First-principles data

BLYP run on SnTi3O8 [P-4] finished: ΔEf = -2.77 eV per atom
DFT (LDA) run on InB7N8 [Imm2] finished: density of states N(E) averaged over approximately EF ± 0.4 eV = 0.048 states/eV per atom
DFT-HSE06 run on tin silicide SnSi7 [Pmm2] finished: calculated electronic band gap = 0.84 eV
DFT-PBEsol run on AgCrS2 [R3m] finished: min. optical phonon freq. at Γ (imag. as negative) = 43.30 cm^-1
DFT-PBEsol run on titanium tantalum niobium carbide Ti2Ta3Nb3C4 [P3m1] finished: atomic volume = 13.5 Å3/atom
DFT-PBE run on intermetallic TiV [P-6m2] (remark: doubtful: it includes the strain energy of another functional's geometry) finished: ΔEf = 0.21 eV per atom
DFT-PBE run on yttrium hafnium titanium oxide Y2HfTiO7 [C2/m], ordering with C2/m symmetry, 0% of pairs unlike finished: relative energy vs. Cm ordering = 10.09 meV per atom
DFT-PBE run on Co3NiFe4 [Im-3m], -3% uniaxial strain along [001] finished: ρ_calc = 8.303 g/cm3, average nearest-neighbor distance = 2.462 angstrom, shortest Co nearest-neighbour distance = 2.462 angstrom, distance from cobalt to the furthest atom in its first coordination sphere = 2.462 angstrom, average transverse strain = 1.319 %
DFT-HSE06 run on scandium aluminum gallium nitride Sc3Al2GaN6 [Pmm2], at the lattice parameters of Sc3Al2InN6 finished: calculated electronic band gap = 2.10 eV
SevenNet-0 (machine-learned potential) run on lead hafnium oxide Pb4HfO6 [R-3c] (remark: without LO-TO splitting) finished: ω_max(Γ) = 569 cm^-1
SevenNet-l3i5 (machine-learned potential) run on Al2AsP [P-4m2] finished: ΔEf = -0.57 eV per atom
SevenNet-0 (machine-learned potential) run on chromium niobium carbide Cr2NbC3 [P-3m1] finished: elastic constant C44 = 103.1 GPa, Hill-averaged Poisson ratio = 0.383, speed of sound (longitudinal, polycrystalline) = 7.742 km/s, S-wave velocity of the polycrystalline material = 3.377 km/s, Debye temperature from elastic constants = 537.4 K
MACE-MPA-0+D3(BJ) (machine-learned potential) run on calcium barium oxide CaBaO4 [P21/c] finished: Debye temperature from elastic constants = 352.5 K
SevenNet-0 (machine-learned potential) run on scandium gallium nitride ScGaN2 [P3m1] finished: G_VRH = 50.82 GPa, aggregate Young's modulus Y (VRH) = 136.3 GPa, elastic constant C11 = 214.6 GPa, elastic constant C12 = 98.96 GPa, elastic constant C13 = 113.6 GPa, elastic constant C33 = 206.5 GPa
DFT-PBEsol run on intermetallic NaZn2 [Fd-3m], at 2.5 GPa (remark: without LO-TO splitting) finished: ω_max(Γ) = 221 cm^-1
DFT-PBE run on intermetallic AlAg [C2/m], (100) plane strained biaxially by +1%, remaining dimensions unchanged finished: density of states N(E) averaged over approximately EF ± 0.2 eV = 0.376 states/eV per atom, average Fermi velocity = 9.399 10⁵ m/s, strain-induced change in total energy = 1.995 meV per atom, ⟨σ∥⟩ (tension positive) = 1.810 GPa
DFT-PBE run on potassium tantalum niobium oxide K2TaNbO6 [R3m], -1.5% biaxial strain parallel to (0001) finished: atomic volume = 12.9 Å3/atom
DFT-PBE run on chalcopyrite AgGaS2 [I-42d] (remark: without LO-TO splitting) finished: ω_max(Γ) = 332 cm^-1 [experiment: highest zone-centre phonon 368 cm⁻¹ (a transverse E mode)]
DFT-PBE run on WCrGe2Si2 [Amm2], +2% biaxial strain in the (100) plane finished: distance from tungsten to the furthest atom in its first coordination sphere = 2.812 angstrom, out-of-plane strain ε⊥ for the (100) orientation = -0.736 %
revPBE run on zinc gallium aluminum oxide Zn2GaAl3O8 [Cm] (remark: doubtful: it includes the strain energy of another functional's geometry) finished: ΔEf = -2.17 eV per atom
PET-OMAD-S (machine-learned potential) run on PtPdHg2 [C2/m] finished: min. optical phonon freq. at Γ (imag. as negative) = 75.41 cm^-1
MACE-MPA-0 (machine-learned potential) run on W2IrPt [Pmm2] finished: min. optical phonon freq. at Γ (imag. as negative) = 86.36 cm^-1
rev-vdW-DF2 run on AlIn3B2N6 [Amm2], at the lattice parameters of Ga3AlB2N6 finished: average nearest-neighbor distance = 1.615 angstrom, mean In-site bond distance (CN = 3) = 1.897 angstrom
DFT-PBE run on SnSi3Ge4 [P-43m], -2% biaxial strain parallel to (001) finished: atomic volume = 23.3 Å3/atom